Computed values

When monoclinic ThRb2Br6 (P2_1/c) is calculated with r²SCAN+rVV10, the atomic volume is 37.2 A^3/atom.
When ZnPt$_{3}$O$_{4}$ (Cmmm) (no spin) is calculated with r2SCAN meta-GGA, the atomic volume is 12.6 A^3/atom.
When KAu3S2 (R-3m) is calculated with r²SCAN+rVV10, the atomic volume is 28.9 A^3/atom.
When HoAu (Cmcm) is calculated with DFT (PBE), the atomic volume is 23.7 A^3/atom. In the lab, HoAu (Pm-3m) shows a volume of 22.20 Å³/atom (diffraction).